First-principles data

[r²SCAN] Sc4Pt2In5 (Pbam): theoretical density = 8.15 g/cc, energy relative to the most stable decomposition products = 35 meV atom⁻¹, cohesive energy of the solid = 4.38 eV/atom, total DOS at the Fermi energy = 0.54 per eV per atom
[optB86b-vdW] LaN₂Th (R3̄m, #166): total magnetic moment per atom = 0.00 Bohr magnetons per atom
[HSE06] CdHgMg₂S₄ (I4̄2m, #121): calculated minimum direct band gap = 2.62 eV, bandgap calculated with spin–orbit coupling (SOC) = 2.60 eV
[GGA-PBEsol] P₂Rh₂Sr (I4/mmm, #139), (105) surface: surface energy γ = 0.91 J m⁻²
[r²SCAN] Cr₂MnSe₄ (C2/m, #12): total magnetic moment per atom = 0.00 Bohr magnetons per atom
[r²SCAN] MgS (magnesium sulphide) (F4̄3m, #216) (remark: without LO-TO splitting): highest Γ-point phonon frequency = 336 1/cm [experiment: MgS (Fm-3m): highest zone-centre phonon 240 cm⁻¹ (infrared spectroscopy)]
[r²SCAN] AlSc₂ (P6₃/mmc, #194): V/N = 21.3 Å³ per atom
[Boltzmann equation in r2SCAN+rVV10] chalcopyrite magnesium silicon arsenide: fraction of the phonon thermal conductivity carried by interband tunneling at 300 K (r2SCAN BTE) = 0.65 %, ratio of maximum to minimum directional lattice thermal conductivity at 300 K from the Boltzmann transport equation with the r2SCAN functional = 1.00, smallest principal value of the lattice thermal conductivity tensor at 300 K from the Boltzmann transport equation with r²SCAN = 19.75 W m⁻¹ K⁻¹, mean phonon Γ/ω at 300 K (r2SCAN BTE) = 0.55 %, average κ_lat (r2SCAN+vdW, 300 K) = 19.76 W m⁻¹ K⁻¹
[r2SCAN+rVV10] HgZn4Se5 (R3m), (11-20) surface: surface energy γ = 0.45 J m⁻²
[HSE06] CaF₈In₂ (P2₁/c, #14): calculated minimum direct band gap = 6.52 eV
[Boltzmann equation in the hybrid HSE06] AlLiNi₃O₅ (C2/m, #12), temperature: 300: mean ratio of phonon linewidth to phonon frequency at 300 K from the Boltzmann equation with HSE06 force constants = 2.10 %, κ_C/(κ_P + κ_C) at 300 K (phonon BTE, HSE06) = 8.00 %
[r²SCAN] Zr3Nb2Ge3 (P63/mcm), (10-11) surface: surface energy γ = 2.11 J m⁻²